First-principles data

- Ag5Al7Cu2 (P-6m2), silicon substituting for aluminum (Si_Al) (site 1 of 4), Si doping level: 14.3%: DFT-r2SCAN (remark: doubtful: the cells may differ in a second way, such as a distortion that only some of them made, so their differences needn't come from the stated change) unit cell dimension a 2.885 Å, lattice parameter c 30.12 Å, mean dopant–neighbour distance over the 12 closest atoms 2.766 Å, atomic volume change ΔΩ/Ω_0 -0.415 %
- BaGePt(001) surface (P2_13), 13.5 Å slab: DFT-r2SCAN average nearest-neighbor distance ⟨d_NN⟩ 2.652 Å, slab thickness between the outermost nuclei 12.06 Å, shortest nearest-neighbor distance 2.383 Å
- Cl6NaTi2 (P-31m): PBEsol+U largest on-site spin moment 1.413 Bohr magnetons
- Ag2Cl6Hf (P-31m), 2D form, 3L: r2SCAN+rVV10 electron affinity (EA) 4.1 eV
- CrB4 (Immm): DFT-PBEsol electronic DOS in a window of about ±0.4 eV centered on the Fermi energy 0.129 states/eV per atom
- Cd2HgS4Zn (P1), neutral vacant sulfur site (Vac_S) (next to 1 Cd, 2 Hg and 1 Zn), 32-atom host supercell, chemical potentials taken from the elemental phases: SevenNet-l3i5 (machine-learned potential) formation enthalpy 1.8 eV
- Al5CoCuPt(110) surface (P4mm), 6.0 Å slab: DFT-PBEsol surface energy 1.5 J/m²
- B2 AlPt(110) surface (Pm-3m), 10.8 Å slab: vdW-DF-cx WF 4.9 eV
- Cd2HgSeTe2 (Cm), neutral Cd-on-Hg antisite, 36-atom cell: DFT-r2SCAN average nearest-neighbor outward relaxation at the defect site -0.012 Å, largest host-atom relaxation distance 0.022 Å
- Ba5Ta4O15 (P-3m1), Bi substituting for Ta (3-fold site), 1 in 4: PBE0 calculated maximum bandgap in the neighbourhood of the Fermi energy 4.027 eV, calculated electronic gap between occupied and empty levels 4.027 eV [measured: undoped Ba5Ta4O15 (P-3m1): band gap = 3.98 eV (powder, UV-vis diffuse reflectance)]
- B2 CoTi, silver substituting for titanium (Ag_Ti), Ag doping level: 25%: DFT-r2SCAN (remark: doubtful) electronic DOS in a window of about ±0.4 eV centered on the Fermi energy 0.814 states/eV per atom, spin polarisation of the electronic states near the Fermi level 9.91 %, total spin magnetic moment of the cell 2.734 Bohr magnetons, largest on-site spin moment 1.293 Bohr magnetons
- Ni2PPd(001) surface (Cmcm), 6.5 Å slab: DFT-r2SCAN average nearest-neighbor distance ⟨d_NN⟩ 2.237 Å, slab thickness between the outermost nuclei 5.381 Å, shortest nearest-neighbor distance 2.140 Å
- Au6Pd (P4/mmm), mercury substituting for gold (Hg_Au) (10-fold site), 1 in every 24 substituted: DFT-PBEsol ΔE_sub -0.3 eV
- SnP2O6F2 (P-3), sheet, 1 layer: SevenNet-l3i5+D3(BJ) (machine-learned potential) cleaving energy 0.2 J/m²
- S2SbTe3Y6(010) surface (C2/m), 12.3 Å slab: HISS (remark: doubtful: it includes the strain energy of another functional's geometry) surface energy 0.9 J/m²
- O4VZn2(100) surface (C2/m), 10.2 Å slab: PBEsol+DMFT maximum dynamically screened moment of a d shell in the paramagnetic state 1.005 Bohr magnetons, largest instantaneous d-shell magnetic moment 1.540 Bohr magnetons